First-principles data

crystal & space group & case & observed & functional & remark & result \\
\hline
Ag2CaSnS4 & I-42m & - & - & DFT (PBEsol) & - & effective mass of electrons 0.20 mₑ \\
Ti$_2$MoAl intermetallic & Fm$\bar{3}$m & - & - & DFT (r2SCAN) & without LO-TO splitting & highest phonon wavenumber at q = 0 (without LO–TO splitting) 342 cm⁻¹ \\
GaAl2BSb4 & Pm & - & - & hybrid DFT (HSE06) & - & calculated minimum direct band gap 0.939 eV; directionally averaged hole effective mass (harmonic mean) 0.158 mₑ; G$_{VRH}$ 40.55 GPa; isotropic Young's modulus in the Voigt–Reuss–Hill (VRH) scheme 100.2 GPa; ν$_{VRH}$ 0.236; empirically estimated Vickers hardness 6.122 GPa \\
copper indium telluride (CuInTe$_2$) & Pmn2$_1$ & - & CuInTe2 (I-42d): electron mass = 0.16 m_e (density-of-states, from fit to transport data, fit to electrical data) & hybrid DFT (HSE06) & - & effective mass of electrons 0.06 mₑ \\
ZnCdP4 & Pc & - & - & vdW-DF-C09 & - & volume 21.2 Å3/atom \\
delta-WN & - & - & - & hybrid DFT (HSE06) & - & DOS within ~0.2 eV of E$_F$ 0.425 states/eV per atom; average band velocity magnitude at E$_F$ 8.491 10⁵ m/s \\
titanium niobium gallium carbide (TiNbGaC) & P$\bar{6}$m2 & - & - & LDA (VWN) & - & calculated band-gap energy 0.00 eV \\
MgAs2 & I4122 & - & - & DFT (r2SCAN) & - & calculated minimum direct band gap 1.173 eV \\
tantalum niobium hafnium nitride (Ta$_2$NbHfN$_4$) & Pmm2 & - & - & DFT (r2SCAN) & - & formation energy per atom -1.36 eV atom⁻¹ \\
AgLaYAl intermetallic & F$\bar{4}$3m & - & - & DFT (r2SCAN) & - & DOS within ~0.2 eV of E$_F$ 0.839 states/eV per atom; average band velocity magnitude at E$_F$ 2.335 10⁵ m/s; orientationally averaged unscreened plasma frequency 2.049 eV; ρ × λ (directional average) 24.72 10⁻¹⁶ Ω m² \\
Cu3Ti-type SnCu$_3$ & - & - & - & optB86b-vdW & - & DOS within ~0.2 eV of E$_F$ 0.267 states/eV per atom \\
ordered Fr$_2$Se$_{0.5}$S$_{2.5}$ & Cm & - & - & hybrid DFT (HSE06) & - & calculated band-gap energy 2.29 eV \\
Zr$_2$CoNi intermetallic & P2$_1$/m & - & - & WC & - & DOS within ~0.2 eV of E$_F$ 0.851 states/eV per atom \\
cadmium scandium oxide (Cd$_2$Sc$_2$O$_5$) & R3m & - & - & MACE-MPA-0 (machine-learned potential) & - & lowest zone-center optical phonon frequency (negative if imaginary) 38.82 cm⁻¹ \\
Mo2GeSi3 & P4/mmm & - & - & DFT (LDA) & - & DOS within ~0.4 eV of E$_F$ 0.152 states/eV per atom \\
TaHfMoRh intermetallic & P4mm & - & - & PET-OMat-S (machine-learned potential) & without LO-TO splitting & highest phonon wavenumber at q = 0 (without LO–TO splitting) 230 cm⁻¹ \\
Zn$_3$Hg$_2$S$_2$Se$_3$ & R3m & - & - & hybrid DFT (HSE06) & - & calculated minimum direct band gap 0.772 eV; directionally averaged hole effective mass (harmonic mean) 0.299 mₑ \\
Ga$_4$InAgTeS$_3$Se$_4$ & Cm & - & - & DFT (PBEsol) & - & longitudinal acoustic velocity (polycrystalline average) 3.527 km s⁻¹; speed of sound (shear waves, polycrystal) 1.879 km s⁻¹; Debye temperature derived from elastic moduli 215.2 K \\
As$_2$Se$_3$ & C2/m & - & As2Se3 (P21/c): formation enthalpy = -85.9 kJ/mol (at 298 K, by fluorine combustion calorimetry) & rev-vdW-DF2 & - & formation energy per atom -0.13 eV atom⁻¹ \\
Cd3ZnTe4 & Amm2 & +3% uniaxial strain along [100], other dimensions held & - & DFT (PBEsol) & - & lowest zone-center optical phonon frequency (negative if imaginary) 30.58 cm⁻¹ \\
WZn2Ga & P4/mmm & - & - & DFT (r2SCAN) & - & calculated density 11.17 g/cm³; average nearest-neighbor distance ⟨d$_{NN}$⟩ 2.674 angstrom; a-axis lattice constant 3.782 angstrom; length of lattice vector c 3.995 angstrom; mean distance d$_{avg}$ of the 12 nearest atoms from the W site 2.725 angstrom \\
CdMg3S2Te2 & Pm & -0.75% biaxial strain in the (001) plane & - & DFT (PBEsol) & doubtful & ε(0) 8.5 \\
W4C3 & Cmmm & - & - & PET-MAD-S 1.6 (machine-learned potential) & - & formation energy per atom 0.07 eV atom⁻¹ \\
sodium zinc antimonide (Na$_4$ZnSb$_2$) & R$\bar{3}$m & - & - & PET-OMAD-S (machine-learned potential) & - & lowest zone-center optical phonon frequency (negative if imaginary) 16.81 cm⁻¹; average lattice thermal conductivity at 300 K 1.007 W m⁻¹ K⁻¹; phonon thermal conductivity κ$_{ph}$ in the plane normal to c at 300 K 1.149 W m⁻¹ K⁻¹; κ$_L$ along the c axis at 300 K 0.723 W m⁻¹ K⁻¹; mean κ$_{lat}$ of the monoisotopic crystal at T = 300 K 1.008 W m⁻¹ K⁻¹ \\